First-principles data

[DFT-r2SCAN] beta′-Mg9Si5, zinc-for-silicon substitution (ZnSi) (site 2 of 3), 1 out of 10: DOS within ~0.4 eV of E_F = 0.217 states/eV per atom
[DFT (LDA)] AcPtI, bromine-for-iodine substitution (BrI) in a sheet, 25% Br-doped (remark: doubtful): CBM depth below vacuum = 4.01 eV
[r²SCAN+rVV10] Ni2GaP (space group P21/c), (010) surface, 8.4 Å film: DOS within ~0.2 eV of E_F = 0.545 states/eV per atom
[DD-RSH-CAM] SrBi2HfO6 (space group R3, No. 146), neutral oxygen self-interstitial (O_i), 30-atom supercell: calculated largest eigenvalue gap in the neighborhood of the Fermi level = 4.596 eV, calculated gap between the highest occupied and lowest unoccupied levels = 4.596 eV
[DFT-r2SCAN] Ti5Co7 (space group P-3m1, No. 164), (10-10) facet, film 4.1 angstroms in thickness (remark: doubtful): net spin moment = 0.41 μ_B/atom
[DFT-HSE06] VNICl3, two-dimensional structure: calculated largest eigenvalue gap in the neighborhood of the Fermi level = 2.531 eV, calculated gap between the highest occupied and lowest unoccupied levels = 2.531 eV
[DFT-PBEsol] Zr3CuAl3Si2 (space group P31m, No. 157), neutral silicon on the aluminum site (SiAl), 54-atom supercell: DOS within ~0.4 eV of E_F = 0.401 states/eV per atom
[r²SCAN+rVV10] 3R-indium monoselenide, gold-for-indium substitution (AuIn) (site 2 of 2), 12.5% Au-doped: calculated largest eigenvalue gap in the neighborhood of the Fermi level = 0.361 eV, calculated gap between the highest occupied and lowest unoccupied levels = 0.082 eV [measured: undoped InSe (R3m): band gap 1.26 eV (300 K, Photoluminescence)]